Simulation summary

formula & space group & system & method & remark & calculated E$_{gap}$ [eV] & measured \\
\hline
KCl$_{2}$ & I4/mmm & - & DD-RSH-CAM & - & 6.9 & - \\
HgSbO$_{2}$F & P2$_{1}$/m & - & hybrid DFT (HSE06) & - & 2.1 & - \\
AlIrNiTi & F$\bar{4}$3m & at 8 GPa & DFT (r2SCAN) & - & 0.0 & - \\
AlB$_{2}$N$_{3}$ & P3m1 & at 2.5 GPa & DFT-PBEsol & - & 2.8 & - \\
RhNa$_{2}$ & Fm$\bar{3}$m & at 1 GPa & DFT-PBEsol & - & 0.0 & - \\
LuLi$_{3}$Br$_{6}$ & R3 & - & HISS+SOC & - & 6.1 & - \\
ordered AlAs$_{0.2}$Sb$_{0.8}$ & R3m & - & DFT-PBEsol & - & 0.4 & - \\
TaNb2VC4 & P3m1 & - & hybrid DFT (HSE06) & - & 0.0 & - \\
FeVF$_{6}$ & R$\bar{3}$ & -1% biaxial strain in the (0001) plane & HSE12 & doubtful & 3.5 & - \\
VCdMgO$_{4}$ & Cm & - & hybrid DFT (HSE06) & - & 3.1 & - \\
Mg$_{2}$SrP$_{2}$O$_{8}$ & P$\bar{3}$ & - & mBEEF & - & 5.7 & - \\
Ga$_{2}$SrSe$_{2}$Te$_{2}$ & Cccm & - & PBE0 & - & 2.6 & - \\
Sr2GaPO6 & I4/m & on the lattice of Sr2GaSbO6 & hybrid DFT (HSE06) & - & 1.8 & - \\
HfSSe & P3m1 & on the lattice of MoSSe & HSE06+D3(BJ) & - & 0.0 & - \\
ordered Ga$_{0.75}$Al$_{0.25}$N & R3m & - & hybrid DFT (HSE06) & - & 3.4 & Ga0.75Al0.25N (alloy, P63mc): band gap 3.95 eV (film, 106 nm, 300 K, spectroscopic ellipsometry) \\
MoCrW & Fmm2 & - & hybrid DFT (HSE06) & - & 0.0 & - \\
Sn$_{3}$SiCGe$_{3}$ & Amm2 & - & DFT (r2SCAN) & - & 0.0 & - \\
SiO$_{2}$ & P1 & - & mTASK & - & 9.2 & SiO2 (phase not stated): band gap 9.0 eV (300 K) \\
Be$_{3}$MgSe$_{3}$Te & Pmm2 & - & DFT-PBEsol & - & 2.0 & - \\
TlPF$_{6}$ & R$\bar{3}$m & +1.6% biaxial strain in the (0001) plane & DD-r2SCANH & - & 9.8 & - \\
LuK$_{2}$RbBr$_{6}$ & R3 & - & DFT (r2SCAN) & doubtful: two programs disagree under PBEsol & 5.2 & - \\
Ti3V2CrN6 & C2/m & - & DFT (r2SCAN) & - & 0.0 & - \\
La2TaNb3Co4 & C222 & - & DFT-PBEsol & - & 0.0 & - \\
MoZr$_{3}$ & Imma & - & hybrid DFT (HSE06) & - & 0.0 & - \\